GGA-PBEsol gives NbCrPbCaO6 (#216) a formation energy per atom of -2.34 eV per atom.
GGA-PBEsol gives Ti8Si5Ge3 (#6) (+2% biaxial strain in the (001) plane) a near-Fermi-level density of states (DOS, window half-width ≈ 0.4 eV) of 0.623 states/eV per atom, an energy difference ΔE with respect to the unstrained lattice of 5.286 meV per atom and a mean in-plane stress σ∥ (positive = tensile) of 1.543 GPa.
GGA-PBEsol gives HgAu2SiTe4 (#121) a formation energy per atom of 0.01 eV per atom.
HSE03 gives a 2D sheet of Mo2SeS3 (-0.8% biaxial strain in its plane) a calculated minimum vertical band gap of 2.215 eV.
LDA gives anatase titanium dioxide (#141) a formation energy per atom of -3.40 eV per atom. In the lab, TiO2 (I41/amd) shows a formation enthalpy of -218.1 kcal/mol (anatase, 298 K).
HSE gives AlSc3N4 (#187) a calculated bandgap energy of 2.18 eV.
GGA-PBEsol gives AgAl3 (I4/mmm) a cell volume per atom of 16.4 Å³ per atom.
GGA-PBEsol gives Ni5PtPd2 (#123) a cell volume per atom of 12.2 Å³ per atom.
WC predicts that chalcopyrite ZnSnP2 (I-42d) has a directionally averaged hole effective mass (harmonic mean) of 0.141 m_e.
optB88-vdW predicts that CoPd2Ni (Pmm2) has a calculated bandgap energy of 0.00 eV.
r²SCAN+D3(BJ) predicts that InSbCl3I3 (#143) (on the lattice of BiSbCl3I3) (remark: doubtful) has an effective mass of electrons of 0.85 m_e.
PET-MAD-S 1.6 (machine-learned potential) predicts that Ag5CuGe2 (Pm) has a cell volume per atom of 16.6 Å³ per atom.
LDA predicts that rock salt hafnium nitride has a cell volume per atom of 11.2 Å³ per atom. In the lab, HfN (Fm-3m) shows a volume of 11.53 Å³/atom (diffraction).
r²SCAN predicts that Ni3B (Pnma) (+2.4% uniaxial strain along [010]) has an a-axis length of 5.107 Å, a unit-cell parameter b of 6.714 Å, a unit cell dimension c of 4.308 Å, a density ρ of 8.406 g/cc, a mean NN distance of 2.003 Å and a shortest B nearest-neighbour distance of 2.001 Å. Experimentally, Ni3B (Pnma) has a = 5.227, b = 6.613, c = 4.39 Å (powder XRD, on the paper's own axes). Experimentally, unstrained Ni3B (Pnma) has a density of 8.19 g/cm³ (X-ray).
GGA-PBEsol predicts that Sn3CuZr5 (#193) (-3% uniaxial strain along [11-20], other dimensions held) has a mean NN distance of 2.773 Å, a shortest Sn nearest-neighbour distance of 2.847 Å and a distance from tin to the furthest atom in its first coordination sphere of 3.079 Å.
LDA gives WReSe3Te (P3m1) (at 6 GPa) a calculated bandgap energy of 0.00 eV.
r²SCAN predicts that MoWN2 (#156) (-0.75% biaxial strain in the (0001) plane) has a near-Fermi-level density of states (DOS, window half-width ≈ 0.4 eV) of 0.390 states/eV per atom.
CHGNet 0.3.0 (machine-learned potential) gives beta-tungsten diphosphide a cell volume per atom of 15.1 Å³ per atom. In the lab, it shows a volume of 14.64 Å³/atom (diffraction).
GGA-PBE predicts that TiZrSi2 (#47) (at 6 GPa) (remark: doubtful: the k-mesh, or the interpolation on it, may be too coarse) has a near-Fermi-level density of states (DOS, window half-width ≈ 0.2 eV) of 0.488 states/eV per atom and a mean Fermi velocity ⟨vF⟩ of 5.040 10⁵ m/s.
WC gives filled skutterudite Os4CaSb12 (#204) a calculated bandgap energy of 0.00 eV.
r²SCAN predicts that Nb2Ta3TiC3 (#8) (+1% biaxial strain in the (001) plane) has a distance from tantalum to the furthest atom in its first coordination sphere of 2.215 Å and a perpendicular strain ε⊥ along the (001) normal of -0.662 %.
SevenNet-0 (machine-learned potential) gives a 2D sheet of MoTe4Br (+1% uniaxial strain in its plane, at right angles to a shortest lattice vector) an energy difference ΔE with respect to the unstrained lattice of 0.119 meV per atom and a 2D uniaxial stress σ (positive in tension) of 0.088 N/m.
LDA gives Pb3SnBr8 (#187) (remark: without LO-TO splitting) a highest Γ-point phonon frequency of 187 cm-1.
GGA-PBEsol gives Ca2NI (#166) (-3% uniaxial strain along [11-20], other dimensions held) a calculated bandgap energy of 1.97 eV.